Simulation summary

Calculations on CsGeH3 (space group R3m, no. 160) with PET-OMAD-S (machine-learned potential) yield a volume of 18.9 Å³/atom. As measured, Ni2KSe2 (I4/mmm) has a volume of 20.49 Å³/atom (300 K, diffraction). With PBEsol, we obtain for Ni2KSe2 (space group I4/mmm, no. 139) a volume of 19.2 Å³/atom.